{"formula": "Sc5Ga2N7", "sg": "C2/m", "xc": "PBEsol", "ΔEf [eV/atom]": -1.51}
{"formula": "cubic YSn3", "xc": "r2SCAN", "ΔEf [eV/atom]": -0.41, "experiment": "formation enthalpy -209.2 kJ/mol, or -0.5421 eV/atom (calorimetry)"}
{"formula": "CoNi2Fe3", "sg": "P3m1", "xc": "PET-OMat-S (machine-learned potential)", "Voigt–Reuss–Hill shear modulus [GPa]": 59.17, "VRH Young's modulus [GPa]": 160.1}
{"formula": "Sn5GeSi2", "sg": "Cm", "xc": "PBE", "ΔEf [eV/atom]": 0.11}
{"formula": "HfMoN2", "sg": "P4/mmm", "case": "using the TiMoN2 cell parameters", "xc": "PET-OMAD-S (machine-learned potential)", "C44 [GPa]": 92.30, "ν_VRH": 0.333, "speed of sound (longitudinal, polycrystalline) [km/s]": 7.258, "polycrystalline shear wave velocity [km/s]": 3.633, "Debye temperature from elastic constants [K]": 571.5}
{"formula": "Bi3AlN4", "sg": "P-43m", "xc": "revPBE", "V/N [Å3/atom]": 19.1}
{"formula": "Ti8Al4CN3", "sg": "P2/m", "case": "+3% biaxial strain in the (001) plane", "xc": "PET-OMAD-S (machine-learned potential)", "strain energy [meV/atom]": 20.93, "average in-plane stress (tensile positive) [GPa]": 8.241}
{"formula": "A-type Sc2O3", "xc": "rigid-ion Morse (force field)", "V/N [Å3/atom]": 11.7, "experiment": "Sc2O3 (Ia-3): volume 11.96 Å³/atom (diffraction)"}